Computed values

HSE06@PBE predicts that a 2D form of r-BN (4 layers) has a calculated E_g^dir of 5.740 eV. Measurements on BN (hexagonal (layered), P63/mmc) find a smallest direct gap of 6.42 eV (film, 300 K, photocurrent excitation spectroscopy).